Computed values

With DFT-r2SCAN, we obtain for Li3Sc2CuGa2 (I-42d) a calculated band gap of 0.00 eV. With DFT-HSE06, we obtain for Ca2MgO7Si2 (C2/c, #15) a calculated band gap of 5.89 eV. In experiments on Ca2MgO7Si2 (P-421m), the optical gap is 7.0 eV (roughly, between 10 K and room temperature, from the excitation spectra of Eu²⁺). With DFT-r2SCAN, we obtain for Nb3Se4 (P63/m, #176) a calculated band gap of 0.00 eV. As measured, it has a band gap of 0 eV (Nb3Te4 type, a metal, no gap). With r2SCAN+rVV10, we obtain for Rb2Se4Te (C2/m, #12) a calculated band gap of 1.14 eV. With DFT-HSE06, we obtain for Li2MgO4Si (Pc, #7) a calculated band gap of 6.90 eV. Calculations on BBaO4Y (P-6, #174) with DFT-HSE06 yield a calculated band gap of 5.54 eV. Calculations on W2IrB2 (Pnnm) with DFT-r2SCAN yield a calculated band gap of 0.00 eV. With DD-r2SCANH with spin-orbit coupling, we obtain for antifluorite Na2Se (Fm-3m) a calculated band gap of 4.03 eV. Calculations on CsCu3S4Zr (C2221, #20) with DFT-HSE06 yield a calculated band gap of 2.88 eV. Calculations on Fe2CoGe (F-43m) with DFT-r2SCAN yield a calculated band gap of 0.00 eV. Calculations on As2BeGaK (I-4m2, #119) with DFT-HSE06 yield a calculated band gap of 1.15 eV. With LAK, we obtain for MgP2Zn2 (P42/nmc, #137) a calculated band gap of 1.77 eV. Calculations on NiSe6I2 (P-1) with r2SCAN+rVV10 yield a calculated band gap of 0.47 eV. Calculations on C2LaLiO6 (C2/c, #15) with DFT-HSE06 yield a calculated band gap of 6.91 eV. With DFT-HSE06, we obtain for AuF4Li (C2/c, #15) a calculated band gap of 5.01 eV. With DFT-HSE06, we obtain for Cl6PdPt2 (C2/m, #12) a calculated band gap of 1.73 eV. With r2SCAN+rVV10, we obtain for BiBr6NaRb2 (Fm-3m, #225) a calculated band gap of 3.49 eV. Calculations on IrCuAl2 (Cmme) with DFT-r2SCAN yield a calculated band gap of 0.00 eV. Calculations on AgCuO2 (C2/m, #12) with DFT-HSE06 yield a calculated band gap of 0.89 eV. With DFT-HSE06, we obtain for I2TeTh (C2/m, #12) a calculated band gap of 1.59 eV. Calculations on AsHg3IO4 (Cc, #9) with HSE06+D3 yield a calculated band gap of 2.54 eV. With DFT-HSE06, we obtain for Na2Pd3S4 (Immm, #71) a calculated band gap of 1.03 eV. With DFT-HSE06, we obtain for BaCO3 (P41212, #92) a calculated band gap of 6.91 eV. Calculations on InRhY (P-62m, #189) with DFT-r2SCAN yield a calculated band gap of 0.00 eV.